DFT results

When rock-salt SrS (space group Fm-3m) (-1.2% uniaxial strain along [111]) is calculated with optB88-vdW, the computed bandgap energy is 2.78 eV. Experiment gives unstrained SrS (Fm-3m) a band gap of 4.32 eV (an indirect gap, at an unstated temperature).
When rock-salt MgS (space group Fm-3m, cubic) (5 GPa) is calculated with HSE06@PBE, the computed bandgap energy is 4.03 eV.
We ran GW (G0W0 from PBE) on KLi2Sb (space group Fm-3m) and found that its computed bandgap energy is 2.28 eV.
We ran HSE06@PBE on Al3P2Sb (space group I-4m2, tetragonal) (ε_biax = +1.6% in the (001) plane) and found that its computed bandgap energy is 1.67 eV.
When zinc-blende GaP (space group F-43m, cubic) (ε_biax = +0.8% in the (001) plane) is calculated with HSE06@PBE, the computed bandgap energy is 2.11 eV. Experimentally, unstrained GaP (zinc blende, F-43m) has a band gap of 2.26 eV (indirect).
We ran HSE06 on LaYCu2O4 (space group P2/m, monoclinic) and found that its computed bandgap energy is 3.67 eV.
When Al2BAs3 (space group P3m1) is calculated with PBEsol, the computed bandgap energy is 0.38 eV.
We ran PW91 on HfMoCN (space group P3m1) and found that its computed bandgap energy is 0.00 eV.